compound & symmetry & case & theory & remark & result & experiment \\
\hline
δ′-niobium nitride & P6₃/mmc, no. 194 & - & r²SCAN+SOC & - & theoretical band-gap energy 0.00 eV & NbN (Fm-3m): band gap = 0 eV (a metal, no gap) \\
BiSbTe₃ & R3m, no. 160 & +1.5% uniaxial strain along [11-20], other dimensions held & PBE+D3(BJ) & - & E_strained − E_unstrained 1.743 meV per atom; axial stress under uniaxial loading (tensile positive) 1.127 GPa & - \\
ordered CuCl₀.₅Br₀.₅ & P3m1, no. 156 & +0.8% biaxial strain in the (0001) plane & PBE & - & hole eff. mass (directional harmonic avg.) 0.650 m0; E_strained − E_unstrained 0.456 meV per atom; mean in-plane stress (negative in compression) 0.520 GPa & - \\
ordered Hf₀.₅Zr₀.₅O₂ & P2₁, no. 4 & +2.4% biaxial strain in the (010) plane & PBEsol & - & longest O–X distance (X = first-shell neighbor) 2.294 Å; out-of-plane strain ε_⊥ for the (010) orientation -2.040 % & - \\
NiO & R-3m & -1.5% uniaxial strain along [11-20] & rigid-ion Morse (force field) & - & cell volume per atom 9.1 A^3/atom & unstrained NiO (Fm-3m): volume = 9.11 Å³/atom (diffraction) \\
Co₅Pd & P-3m1, no. 164 & -1.6% uniaxial strain along [1-100] & PBEsol & - & unit-cell parameter a 2.503 Å; c lattice constant 24.38 Å; mass density 9.958 g/cm^3; average nearest-neighbor distance ⟨d_NN⟩ 2.434 Å; shortest Pd–neighbor distance in the first coordination shell 2.503 Å; longest Pd–X distance (X = first-shell neighbor) 2.856 Å & - \\
ruthenium diselenide (RuSe₂) & Pnnm, no. 58 & -2.4% uniaxial strain along [010], other dimensions held & PBE0 & - & theoretical band-gap energy 2.07 eV & unstrained RuSe2 (Pa-3): band gap = 0.9 eV \\
In₄GaAlSb₆ & Cm, no. 8 & - & PBEsol & - & unit-cell parameter a 19.66 Å; lattice parameter b 4.525 Å; c lattice constant 9.063 Å; mass density 5.446 g/cm^3; average nearest-neighbor distance ⟨d_NN⟩ 2.727 Å; interaxial angle β in the conventional cell 103.4 ° & - \\
MnTe & P63/mmc & at 2 GPa & PBEsol & - & cell volume per atom 20.5 A^3/atom & MnTe (P63/mmc) at ambient pressure: volume = 25.25 Å³/atom (diffraction) \\
HfSSe & - & isolated sheet, +1.6% uniaxial strain along a shortest lattice vector & HSE06 & - & theoretical E_g^dir 1.637 eV & - \\
palladium monosilicide (PdSi) & Fm-3m, no. 225 & - & PW91 & - & density of states within about 0.2 eV of the Fermi energy 0.524 states/eV per atom; average v_F 9.556 10⁵ m/s; energy relative to the P213 phase 258.9 meV per atom & - \\
ordered Hf₀.₂₅Ti₀.₇₅O₂ & R-3m, no. 166 & - & r²SCAN & doubtful: it includes the strain energy of another functional's geometry & ΔE_f -3.20 eV/atom & - \\
CSiO4 & I41md & +1.2% uniaxial strain along [110] & HSE06@PBE & - & theoretical band-gap energy 7.05 eV & - \\
Ti₂SiGeO₈ & Imm2, no. 44 & - & LDA & - & hole eff. mass (directional harmonic avg.) 1.587 m0 & - \\
NbRu & R-3m, no. 166 & - & SevenNet-l3i5 (machine-learned potential) & - & relative energy E_rel vs. the CsCl-type polymorph 196.0 meV per atom & - \\
HfPtSe₄ & P2/m, no. 10 & -3.6% biaxial strain in the (100) plane & PBE+D3(BJ) & - & cell volume per atom 21.5 A^3/atom & - \\